Computed values

Compound; Symmetry; Case; Method; Result; experiment
BeCr2F7; C2/c; -; r²SCAN+U; magnetization M 0.7 μB per atom; -
NaNb(AsO4)2; C2/m; -; r²SCAN+rVV10; volume 13 Å3/atom; -
SrGe2; Cmmm; -; r2SCAN meta-GGA; "mass per unit volume 5.05 g/cm³; formation energy with respect to competing phases 84 meV atom⁻¹; crystal binding energy relative to isolated atoms 3.67 eV per atom; Fermi-level density of states 0.37 per eV per atom"; -
BaCa(CO3)F2; P63/mmc; -; r2SCAN meta-GGA; calculated smallest direct gap 5.68 eV; -
Ba2SrWO6; R-3; -; r2SCAN meta-GGA; magnetization M 0.0 μB per atom; -
LiCrPb6S2; P3m1; -; DFT (PBEsol); "largest site-resolved magnetic moment 2.49 Bohr magnetons; volume magnetization μ_0M 0.00 T; magnitude of the spin polarization at the Fermi level 0.0 %; energy change from FM to the most stable non-FM ordering -8 meV per magnetic atom"; -
Tl3VO4; R3m; nonmagnetic calculation; r2SCAN meta-GGA; formation energy -1.6 eV per atom; -
Tl2HfCl6; Fm-3m; -; HSE06 hybrid DFT; calculated band gap 5.0 eV; -
Sb2OS2; P21/c; -; HSE06 hybrid DFT; calculated band gap 2.0 eV; -
KMgNiF6; P42/mmc; -; r²SCAN+U; formation energy -2.8 eV per atom; -
K3TlO2; P-4m2; -; r2SCAN meta-GGA; magnetization M 0.0 μB per atom; -
RbAuTe; Cmcm; -; r²SCAN+rVV10; magnetization M 0.0 μB per atom; -
NaFeCrO5; P21; -; r²SCAN+U; calculated smallest direct gap 2.20 eV; -
Na2C2O4; P21/c; -; HSE06 hybrid DFT; calculated band gap 5.2 eV; -
CrGeO4; I41/a; -; r²SCAN+U; calculated smallest direct gap 0.28 eV; -
Rh2Pt; Fddd; -; DFT (PBEsol); formation energy 0.0 eV per atom; -
BaPbV2O6; I4mm; -; r²SCAN+U; calculated smallest direct gap 1.48 eV; -
Ca2ZnN2; I4/mmm; -; r²SCANh; calculated band gap 1.6 eV; optical gap 1.6 eV (roughly, an indirect gap, at 300 K, by diffuse reflectance, on a polycrystal)
InHf2NbO8; P1; -; r2SCAN meta-GGA; formation energy -3.1 eV per atom; -
FeTeSe; Pmn21; -; r2SCAN meta-GGA; volume 19 Å3/atom; -
Li2BaSiS4; I-42m; -; an optimally tuned hybrid (PBE-based, with a spin-orbit correction); calculated E_g,dir − E_g,fund (OT hybrid functional) 0.00 eV; -
Mn2Be17; P-6m2; -; r2SCAN meta-GGA; volume 8 Å3/atom; -
Tl2Zr(BO3)2; P63; -; r²SCAN+rVV10; B_0 37 GPa; -
Tl2PtS2; Immm; -; r²SCAN+rVV10; formation energy -0.4 eV per atom; -
KLiBe2H6; I4/mmm; -; HSE06 hybrid DFT; calculated smallest direct gap 4.15 eV; -
Ba2FeSnO6; I4/mmm; -; r2SCAN meta-GGA; "largest site-resolved magnetic moment 3.13 Bohr magnetons; volume magnetization μ_0M 0.35 T; energy change from FM to the most stable non-FM ordering 5 meV per magnetic atom"; -
MgSc2O4; Imma; -; DFT (PBE); magnetization M 0.0 μB per atom; -
LaNi4PdSb3; Cmcm; nonmagnetic calculation; r2SCAN meta-GGA; volume 18 Å3/atom; -
FeRh3C; Pm-3m; -; r2SCAN meta-GGA; calculated band gap 0.0 eV; -
Li3P7; R3m; -; HSE06 hybrid DFT; calculated smallest direct gap 2.87 eV; -
Ba2FeZrO6; Fm-3m; -; r²SCAN+U; magnetization M 0.0 μB per atom; -
Cs2LiPtCl6; P4/mmm; -; r²SCAN+rVV10; formation energy -1.7 eV per atom; -